compound, symmetry, system, theory, remark, computed electronic band gap [eV], lab value
AsSe, C2/c, at 3 GPa, M11, "doubtful: differences from other cells or methods may come from unequal k-meshes, smearings or other settings", 5.38, "AsSe (amorphous) at ambient pressure: optical gap 1.55 eV (298 K, glass; edge at 15% transmission, 0.178 cm thick (absorption about 8 cm-1), optical transmission)"
Au2InBi, P4/mmm, -2.25% uniaxial strain along [100], HSE06, -, 0.00, -
RuVCoGa, F4̄3m, on the lattice of RuFeCoGa, HSE06, -, 0.00, -
Fe₆IrAl, R3̄m, -, HSE06, -, 0.00, -
V₆Cr₅Tl, Immm, -, HISS, -, 0.00, -
Mg2Ge, P-62m, -, TASK, -, 0.00, Mg2Ge (Fm-3m): band gap 0.57 eV (optical indirect gap)
C₁₀H₈BrN₃O₂, P2₁/m, +2% biaxial strain in the (001) plane, HSE06+D3(BJ), -, 3.40, -
InGe₂Te₃, Immm, "+3% biaxial strain in the (001) plane, other dimensions held", HISS+SOC, -, 0.00, -
LaInS₂, R3̄m, at 0.5 GPa, rev-vdW-DF2, -, 1.60, -
HfZrAg, P4/nmm, -, SG4, -, 0.00, -
C12H14Cl4N4O2Pt, P-1, at 3 GPa, HSE06+D3(BJ), -, 2.75, -
NiFe3O6, Cmmm, -, HSE06, not the ground state, 0.00, -